In the lab, CsVBr3 (CsNiCl3 type, P63/mmc) shows an ordered moment of 1.8 μB (for V, extrapolated to 0 K, neutron diffraction).
Task: estimate the GGA-PBEsol result for CsVBr3 [P6_3/mmc, No. 194] (magnetic moments reversed on every other (0001) plane).
Answer: largest spin moment on one atom 2.287 μB and energy relative to the ferromagnetic start -203.6 meV per V atom

Q: What does r²SCAN give for Rb2CdFeF6 [P4/mmm, No. 123]?
A: The largest spin moment on one atom is 3.680 μB.

Task: estimate the r²SCAN result for Cd4V2O7 [Cmce, No. 64].
Answer: largest spin moment on one atom 1.760 μB

Q: What does LAK give for MgNiFe4O8 [R3m] (-2.4% biaxial strain in the (0001) plane, other dimensions held) (remark: not the ground state)?
A: The largest spin moment on one atom is 4.174 μB.

Task: estimate the GGA-PBE result for Ni3WO6 [R3].
Answer: largest spin moment on one atom 1.524 μB

Task: estimate the GGA-PBE result for LuCr4Al8 [I4/mmm, No. 139].
Answer: largest spin moment on one atom 0.850 μB

Q: What does GGA-PBE give for Ti2AlSe4 [Fd-3m, No. 227] (P = 9 GPa) (remark: doubtful)?
A: The largest spin moment on one atom is 0.216 μB.

Experiment gives CaMnO3 (orthorhombic perovskite, Pnma) an ordered moment of 2.75 μB (for Mn).
Task: estimate the LDA result for CaMnO3 [I4/mcm].
Answer: largest spin moment on one atom 2.454 μB

As measured, V4GaS8 (R3m) has an ordered moment of 0.3 μB (for V, the larger of two sites' moments, at 1.5 K, by neutron diffraction, on a powder).
Task: estimate the GGA-PBE result for cubic V4GaS8 ([001] axis strained by +2.4%, remaining dimensions unchanged).
Answer: largest spin moment on one atom 1.214 μB, energy relative to the unstrained cell 3.668 meV/atom and uniaxial stress, positive in tension 2.779 GPa

Task: estimate the PBE+U result for CaGdPt2B2 [Pmc2_1, No. 26].
Answer: largest spin moment on one atom 6.950 μB

Task: estimate the HSE result for a freestanding sheet of CoCl2.
Answer: largest spin moment on one atom 2.681 μB

Q: What does PBE+U give for TlCoZrF7 [Cmcm, No. 63]?
A: The largest spin moment on one atom is 2.800 μB.

Q: What does GGA-PBE give for SbFeNi2O6 [R3, No. 146] (under biaxial strain of +2% in the (0001) plane, other dimensions fixed)?
A: The largest spin moment on one atom is 1.519 μB and the mean in-plane stress, positive in tension is 7.950 GPa.

Q: What does HSE03 give for Ni4TiGeO8 [F-43m, No. 216] ((111) biaxial strain, ε = +2.25%)?
A: The largest spin moment on one atom is 1.700 μB.

Task: estimate the PBE+U result for GdPd3As2 [C2/m, No. 12].
Answer: largest spin moment on one atom 6.910 μB

Task: estimate the HSE result for a freestanding sheet of TiBr3 (isotropic in-plane strain of -0.75%).
Answer: largest spin moment on one atom 0.922 μB

Q: What does r²SCAN give for Ca2MnVO6 [I4/mmm]?
A: The largest spin moment on one atom is 3.480 μB.

Task: estimate the PBE+U result for Gd2Fe14Al3 [R-3m, No. 166].
Answer: largest spin moment on one atom 7.060 μB

When MnBr2 (trigonal, P-3m1) is measured, the ordered moment is 5 μB (for Mn, 1.35 K).
Q: What does LDA+U give for MnBr2 [C2/m, No. 12]?
A: The largest spin moment on one atom is 4.561 μB.

Task: estimate the LDA (VWN) result for a freestanding sheet of CrOCl (isotropic in-plane strain of +2.4%).
Answer: largest spin moment on one atom 2.613 μB

Task: estimate the HSE result for Eu2SrP2O8 [R-3m, No. 166].
Answer: largest spin moment on one atom 6.729 μB

Q: What does PBE+U give for EuOs12C6 [R-3m, No. 166]?
A: The largest spin moment on one atom is 6.670 μB.

Task: estimate the r²SCAN result for MnBi2O4 [P4/ncc, No. 130].
Answer: largest spin moment on one atom 4.360 μB

Task: estimate the LDA result for La2FeAlO6 [C2/m, No. 12].
Answer: largest spin moment on one atom 4.084 μB

Q: What does GGA-PBEsol give for Ni15Al4Ge [P4/mmm] (+2.25% shear strain between [110] and [001])?
A: The largest spin moment on one atom is 0.241 μB, the energy relative to the unstrained cell is 2.390 meV/atom and the shear stress is 3.108 GPa.

Q: What does HSE give for a sheet of CrCl3?
A: The largest spin moment on one atom is 2.750 μB.

Q: What does PBE+U give for Li4Ni3TeO8 [R-3m, No. 166]?
A: The largest spin moment on one atom is 1.760 μB.

Q: What does PBE+U give for Mg2MnV2O8 [C2/c, No. 15]?
A: The largest spin moment on one atom is 4.550 μB.

Q: What does LDA give for FeNbO4 [Cmmm, No. 65] (magnetic moments reversed on every other (110) plane)?
A: The largest spin moment on one atom is 3.819 μB and the energy relative to the ferromagnetic start is -68.71 meV per Fe atom.

Q: What does r²SCAN give for V4In2O9 [C2/m, No. 12]?
A: The largest spin moment on one atom is 1.130 μB.

Q: What does PBE+U give for K2CoGe2O6 [C222_1, No. 20]?
A: The largest spin moment on one atom is 2.690 μB.

Q: What does PBE+U give for Ba3NiO4F [I4/mcm, No. 140]?
A: The largest spin moment on one atom is 2.020 μB.